DFT results

compound; symmetry; case; theory; remark; result; lab value
Al2PAs; R3m; -0.75% uniaxial strain along [11-20]; DFT-PBE; -; "energy difference ΔE with respect to the unstrained lattice 0.464 meV per atom; σ (uniaxial, tension positive) -0.870 GPa"; -
tetragonal Hf₃ZrO₈; P-42m, No. 111; -2.25% biaxial strain in the (001) plane; PET-OMAD-S (machine-learned potential); -; V/N 10.5 Å^3/atom; -
AuCuCl2; R3m; at 1.5 GPa; PET-MAD-S 1.6 (machine-learned potential); -; V/N 20.5 Å^3/atom; -
cubic strontium hafnate; -; -; r2SCAN0; -; calculated energy gap 6.40 eV; band gap 6.1 eV (cubic perovskite)
TaPF; Cmmm; -; PW91; -; mean density of states in a window of roughly ±0.2 eV centred on EF 0.426 states/eV per atom; -
monoclinic ScGaAl₂N₄; Pm, No. 6; -; MACE-MPA-0 (machine-learned potential); -; V/N 11.8 Å^3/atom; -
β-NiZn; Pm-3m; -; MS2; -; mean density of states in a window of roughly ±0.4 eV centred on EF 0.489 states/eV per atom; -
CaPt5; P6/mmm; +2% biaxial strain in the (11-20) plane; DFT (LDA); -; mean density of states in a window of roughly ±0.2 eV centred on EF 0.612 states/eV per atom; -
monoclinic PdPt₃Te₄; Cm, No. 8; -; PBE+D3(BJ); -; "shortest bond length from Pd to its first coordination sphere 2.612 Å; longest Pd–X distance (X = first-shell neighbor) 2.713 Å"; -
monoclinic HfGeTi₂O₈; P2, No. 3; -1.2% biaxial strain in the (001) plane; DFT-PBE; -; calculated smallest direct gap 2.768 eV; -
monoclinic Cr₃FeAs₄; P2/m, No. 10; -; DFT-PBEsol; -; "lattice parameter along the a axis 5.388 Å; b 3.605 Å; unit cell dimension c 6.136 Å; ρ_calc 7.125 g/cm3; mean nearest-neighbour (NN) spacing 2.441 Å; conventional unit cell angle β 90.20 deg"; -
monoclinic TiSnS₄; Pc, No. 7; -1.2% biaxial strain in the (001) plane; DFT-PBE; doubtful: the gap is so narrow that the bands may be crossed or inverted; calculated smallest direct gap 0.433 eV; -
trigonal Hf₄S₇Se; P3m1, No. 156; -0.75% biaxial strain in the (0001) plane; PBE+D3(BJ); without LO-TO splitting; maximum zone-center phonon frequency (no LO-TO splitting) 331 cm^-1; -
hexagonal NiPtAl₆; P-6m2, No. 187; -; DFT-PBE; -; mean density of states in a window of roughly ±0.2 eV centred on EF 0.486 states/eV per atom; -
tetragonal Ba₂LaAg₃O₆; P4/mmm, No. 123; +3% biaxial strain in the (110) plane; DFT-PBEsol; -; "lattice parameter along the a axis 4.107 Å; unit cell dimension c 12.72 Å; ρ_calc 6.460 g/cm3; mean nearest-neighbour (NN) spacing 2.232 Å; shortest bond length from Ba to its first coordination sphere 2.875 Å; longest Ba–X distance (X = first-shell neighbor) 3.055 Å"; -
triclinic Bi₂Ti₂V₂O₁₁; P1, No. 1; -; PBE+U; -; maximum atom-resolved spin moment 1.050 μ_B; -
tetragonal V₂MoS₆; P4₂/mnm, No. 136; -; DFT-r2SCAN; doubtful: it includes the strain energy of another functional's geometry; formation energy from the elements -0.78 eV/atom; -
orthorhombic K₄ZnP₂; C222₁, No. 20; +1.5% biaxial strain in the (001) plane; HSE06@PBE; -; calculated smallest direct gap 1.752 eV; -
2H-tungsten ditelluride; -; +1.5% uniaxial strain along [1-100], other dimensions held; GW (G0W0 from LDA); -; calculated energy gap 1.11 eV; WTe2 (1T' monolayer, Pmn21): band gap 0.06 eV (monolayer, film, doped, ARPES)
PtFe; Pm-3m; on the lattice of NiFe; DFT (LDA); -; "mean nearest-neighbour (NN) spacing 2.397 Å; Pt-site bond length averaged over the 8 nearest neighbours 2.397 Å"; -
orthorhombic Cr₂OSI₂; Pmm2, No. 25; at 1 GPa; DFT (LDA); -; maximum atom-resolved spin moment 3.224 μ_B; -
α-tantalum; -; -; revPBE; -; elastic constant C44 76.91 GPa; C44 82 GPa (bcc)
wurtzite BeSe; P63mc; -; DFT-PBE; -; calculated energy gap 3.24 eV; BeSe (adamantine, F-43m): band gap 4.3 eV (300 K)
WC-type tantalum carbide; -; -; DFT-PBEsol; without LO-TO splitting; maximum zone-center phonon frequency (no LO-TO splitting) 520 cm^-1; -